{"formula": "α-GaN", "xc": "r2SCAN meta-GGA", "mean atomic volume [Å³ per atom]": 11, "experiment": "volume = 11.52 Å³/atom (diffraction)"}
{"formula": "Cu3N", "sg": "Pm-3m", "xc": "rev-vdW-DF2", "calculated band gap [eV]": 0.2, "experiment": "optical gap = 1.92 eV (anti-ReO3, UV-vis absorption)"}
{"formula": "rock-salt EuSe", "xc": "vdW-DF-cx", "long-wavelength transverse optical (TO) phonon frequency [1/cm]": 150, "experiment": "zone-centre TO phonon = 134 cm⁻¹ (cubic, 2 K, IR measurement)"}
{"formula": "reedmergnerite (NaSi3BO8)", "xc": "optB86b-vdW", "aggregate shear modulus [GPa]": 47.4, "polycrystalline Young's modulus E [GPa]": 117, "isotropic Poisson ratio ν": 0.235, "elastic constant C11 [GPa]": 214, "elastic constant C12 [GPa]": 13.1, "elastic constant C13 [GPa]": 49.2}
{"formula": "ReCl3", "sg": "R-3m", "xc": "B3LYP", "remark": "it relaxed far from the starting structure", "calculated band gap [eV]": 2.3}
{"formula": "ZnB12O24H10", "sg": "P21/c", "case": "r2SCAN+rVV10 optimized structure", "xc": "an optimally tuned hybrid with spin-orbit coupling", "calculated band gap [eV]": 10.3}
{"formula": "Ti3GeC2", "sg": "P63/mmc", "xc": "r2SCAN, at 300 K with vibrations", "mean atomic volume [Å³ per atom]": 12}
{"formula": "SrN6", "sg": "Fddd", "xc": "r2SCAN+D3", "electronic part of the relative permittivity (εel)": 2.87}
{"formula": "CdYCsSe3", "sg": "Cmcm", "xc": "B3LYP", "lattice parameter a [Å]": 4.357, "unit-cell parameter b [Å]": 16.615, "c-axis lattice parameter [Å]": 11.398, "experiment": "a = 4.239, b = 15.819, c = 11.064 Å (153 K, diffraction, on the paper's own axes)"}
{"formula": "Heusler InTiNi2", "xc": "r2SCAN meta-GGA", "mean atomic volume [Å³ per atom]": 14}
{"formula": "In2Eu3P4", "sg": "Pnnm", "xc": "r2SCAN meta-GGA", "cohesive energy (Ec) [eV atom⁻¹]": 3.84}
{"formula": "ThOS", "sg": "P4/nmm", "xc": "B3LYP", "calculated band gap [eV]": 2.7, "experiment": "band gap = 2.22 eV (single crystal, single-crystal optical absorption)"}
{"formula": "sulvanite Cu3VS4", "sg": "P-43m", "xc": "BEEF-vdW", "lattice parameter a [Å]": 5.470, "experiment": "a = 5.38 Å (H2_4, diffraction)"}
{"formula": "NaCl-type LiH", "case": "structure relaxed at the r²SCAN level", "xc": "AFQMC", "cohesive energy (Ec) [eV atom⁻¹]": 2.48, "experiment": "cohesive energy = 467.56 kJ/mol, or 2.423 eV per atom (298 K)"}
{"formula": "2MC-Sb5O7I", "case": "r2SCAN+rVV10 optimized structure", "xc": "HSE06 with spin-orbit coupling", "calculated band gap [eV]": 3.4, "experiment": "optical gap = 3.3 eV (2MC, single crystal, 298 K, optical absorption edge)"}
{"formula": "wurtz-stannite CdCu2SiS4", "xc": "SCAN", "E_f [eV atom⁻¹]": -0.6}
{"formula": "Sr2ZnSn2OS6", "sg": "P-421m", "xc": "HSE06+D3", "mean atomic volume [Å³ per atom]": 24}
{"formula": "bismuthinite (Bi2S3)", "sg": "Pnma", "case": "r2SCAN+rVV10 optimized structure", "xc": "PBE0", "calculated Eg^dir [eV]": 2.61, "experiment": "Bi2S3 (Pnma): smallest direct gap = 1.7 eV (electrodeposited film)"}
{"formula": "rock-salt NaBr", "sg": "Fm-3m", "xc": "HSE06+D3", "E_f [eV atom⁻¹]": -1.8, "experiment": "formation enthalpy = -359.9 kJ/mol (298 K, thermochemical tables)"}
{"formula": "Bi3O4Cl", "sg": "C2/c", "xc": "HSE06 hybrid DFT", "mean atomic volume [Å³ per atom]": 19, "experiment": "volume = 18.66 Å³/atom (293 K, diffraction)"}
{"formula": "filled skutterudite CeFe4P12", "sg": "Im-3", "xc": "revTPSS", "net spin moment [Bohr magnetons per atom]": 0.0}
{"formula": "spinel-type K2CdC4N4", "xc": "MS2", "E_f [eV atom⁻¹]": 0.0}
{"formula": "pyrochlore Zr2Nd2O7", "xc": "r2SCAN+D3", "remark": "without LO-TO splitting", "top zone-centre optical mode [1/cm]": 758}
{"formula": "antifluorite Li2S", "sg": "Fm-3m", "xc": "LAK", "lattice parameter a [Å]": 5.691, "experiment": "a = 5.716 Å (antifluorite, ambient conditions)"}